DFT results

BiAsTe (C2/m), under 1 GPa
functional: HSE06+D3(BJ)
volume: 28.7 Å³ per atom

GaCa3O (Pm-3m)
functional: r2SCAN meta-GGA
density of states within about 0.4 eV of the Fermi level: 0.529 states/eV per atom

InKC2O6 (R-3), -0.8% equibiaxial strain in (0001)
functional: r2SCAN meta-GGA
energy relative to the unstrained cell: 0.598 meV/atom
mean in-plane stress, positive in tension: -0.918 GPa

NbNS (Immm)
functional: DFT (PBEsol)
density of states within about 0.2 eV of the Fermi level: 0.267 states/eV per atom
shear modulus (Hill average): 77.94 GPa
Young's modulus (Hill average): 200.2 GPa
Poisson's ratio (Hill average): 0.285
longitudinal speed of sound in a polycrystal: 6.886 km/s
transverse speed of sound in a polycrystal: 3.778 km/s

YScCS (P-6m2)
functional: DFT-LDA
volume: 16.2 Å³ per atom

BiAl2SbO8 (Immm)
functional: SevenNet-l3i5 (machine-learned potential)
volume: 11.1 Å³ per atom

wolframite nickel tungsten oxide, -3% equibiaxial strain in (100)
functional: HSE06 hybrid DFT
remark: not the ground state
lattice constant a: 4.758 Å
lattice constant b: 5.502 Å
lattice constant c: 4.755 Å
density: 8.178 g/cm³
mean distance to the nearest neighbour: 1.859 Å
shortest distance from W to its first shell of neighbours: 1.786 Å
measured: NiWO4 (P2/c): a = 4.599, b = 5.661, c = 4.907 Å (powder, on the paper's own axes)

Hg2PbSrO2S2 (P3m1)
functional: rVV10
volume: 22.7 Å³ per atom

CsCl-type ZnMn
functional: HISS
volume: 15.7 Å³ per atom
measured: volume 14.47 Å³/atom (diffraction)

ordered Sn0.5Ge0.5S0.25Te0.75 (R3m), +1.5% equibiaxial strain in (0001)
functional: r2SCAN meta-GGA
volume: 29.0 Å³ per atom

Hf3Se5Te (R3)
functional: r²SCAN+D3(BJ)
electron effective mass: 0.47 electron masses

AuNiTi2 (P4mm)
functional: r2SCAN meta-GGA
formation energy: -0.38 eV per atom

GaHI (Immm)
functional: HSE06 hybrid DFT
computed smallest direct gap: 2.612 eV

HfCuSn (P63mc)
functional: HSE06 hybrid DFT
volume: 18.5 Å³ per atom

ordered Zr0.5Ti0.5N (R-3m)
functional: r²SCAN+SOC
volume: 10.8 Å³ per atom

ordered Ga0.5Al0.5O (R-3m)
functional: rev-vdW-DF2
volume: 10.6 Å³ per atom